Calculated properties

[PBEsol] AlPNAs [P-6m2], on the lattice of AlBNAs: theoretical band gap = 0.0 eV
[revTPSS] tetragonal Pb2SeTe [P-4m2, tetragonal]: theoretical band gap = 0.5 eV; vs expt.: PbSe0.5Te0.5 (alloy, Fm-3m): band gap 0.3 eV (300 K, optical gap)
[WC] Na2Zn2O3 [P21/c]: theoretical band gap = 1.1 eV
[r²SCAN] HfNi4Sn [F-43m], -2% biaxial strain in the (001) plane: theoretical band gap = 0.0 eV
[PBE] trigonal Al2Nb3TiC2 [P3m1, trigonal], (0001) biaxial strain, ε = +1.2%: theoretical band gap = 0.0 eV
[r²SCAN] InGaS2Te [Imm2]: theoretical band gap = 2.2 eV
[GW (G₀W₀@PBEsol)] YScGaN3 [P3m1]: theoretical band gap = 1.7 eV
[HSE06@PBE] ferroelectric LiTaO3 [R3c]: theoretical band gap = 5.7 eV; vs expt.: band gap 4.5 eV (UV absorption edge)
[PBEsol] monoclinic In2PAs [Pm, monoclinic], (001) biaxial strain, ε = -0.5% (remark: doubtful: the gap is so narrow that the bands may be crossed or inverted): theoretical band gap = 0.0 eV
[HSE06@PBE] orthorhombic Hf3ZrO8 [C222, orthorhombic]: theoretical band gap = 6.2 eV
[LDA] trigonal SnZnCu2O4 [P-3m1, trigonal], P = 2 GPa: theoretical band gap = 0.0 eV
[LDA] zinc-blende aluminum phosphide, +1.6% [110] uniaxial strain: theoretical band gap = 1.3 eV; vs expt.: unstrained AlP (zincblende, F-43m): band gap 2.52 eV (300 K, indirect)
[rev-vdW-DF2] monoclinic Ge4SSe2Te [Pm, monoclinic], +0.5% [010] uniaxial strain: theoretical band gap = 0.6 eV
[PBEsol] orthorhombic GaYSc2N4 [Pmmm, orthorhombic], keeping the Sc2InGaN4 lattice: theoretical band gap = 0.4 eV
[HSE03] IrCoCl6, 2D sheet: theoretical band gap = 2.2 eV
[AM05+U] trigonal ZnSnO2 [P3m1, trigonal], P = 12 GPa: theoretical band gap = 0.0 eV
[PBEsol] monoclinic SnSiO4 [P21/c, monoclinic], under uniaxial strain of +2% in the [100] direction, other dimensions fixed: theoretical band gap = 1.8 eV
[HSE06] tetragonal Co4Ni4CN [P4/mmm, tetragonal]: theoretical band gap = 0.0 eV
[PBEsol] cubic PbTiO3 [Pm-3m], started as Pmmm: theoretical band gap = 1.6 eV
[r²SCAN] GdAu3Al7 [R-3c]: theoretical band gap = 0.0 eV
[GW (G₀W₀@PBE)] monoclinic Ga2InScN4 [Pm, monoclinic], +4.5% [100] uniaxial strain: theoretical band gap = 1.9 eV
[mBJ] stannite Cu2CdSiTe4 [I-42m]: theoretical band gap = 0.9 eV
[PBEsol] NiLi [Pm-3m]: theoretical band gap = 0.0 eV
[PBE] rhombohedral Sb2Se2Te [R3m, rhombohedral], (0001) biaxial strain, ε = +3%: theoretical band gap = 0.0 eV